First-principles data

PbSb2O6-type SrSb2O6 | HSE06 | calculated Eg: 4.67 eV [observed: band gap 5.0 eV (powder, optical)]
MgZnO2 (space group Pmn21, no. 31), -1.5% uniaxial strain along [001] | PBE | d_max from Zn to its first coordination shell: 2.014 angstrom | mean lateral strain ε_lat: 0.473 %
rock-salt ScSb, +2% uniaxial strain along [001] | SevenNet-0 (machine-learned potential) | volume per atom: 26.1 Å^3/atom [observed: unstrained ScSb (Fm-3m): volume 25.05 Å³/atom (diffraction)]
WMo (space group Cmmm, no. 65), +1.5% uniaxial strain along [001], other dimensions held | MACE-MPA-0 (machine-learned potential) (remark: without LO-TO splitting) | top zone-centre optical mode: 214 cm⁻¹
GaScO3 (space group R3m, no. 160) | PBEsol (remark: without LO-TO splitting) | top zone-centre optical mode: 720 cm⁻¹
CdNi2Br6, isolated sheet, -2% uniaxial strain in its plane, at right angles to a shortest lattice vector | PBEsol | in-plane transverse strain: 0.563 %
TaRhIr2 (space group P4/mmm, no. 123), on the lattice of TaRhCo2 | WC | average DOS within approximately ±0.2 eV of the Fermi level: 0.314 states/eV per atom | mean magnitude of the group velocity on the Fermi surface: 7.449 10⁵ m/s
Ge3Si3N8 (space group R3, no. 146), +2% biaxial strain in the (10-10) plane | PBEsol (remark: doubtful) | reciprocal of the direction-averaged inverse hole effective mass: 1.248 m_e | energy relative to the unstrained structure: 11.27 meV/atom
Pt4Ni4Ge3Si5 (space group Pm, no. 6) | PBEsol | formation energy per atom: -0.58 eV per atom
α′-Ag3In (space group Pm-3m, no. 221), +1.6% biaxial strain in the (111) plane | PBE+D3(BJ) (remark: doubtful) | energy relative to the unstrained structure: 2.236 meV/atom
InGa3Se3S (space group P3m1, no. 156), -1% biaxial strain in the (0001) plane | vdW-DF-cx | calculated Eg: 0.77 eV
CdZnO2 (space group Pmc21, no. 26), P1 order with 67% unlike pairs | r2SCAN | formation energy per atom: -1.41 eV per atom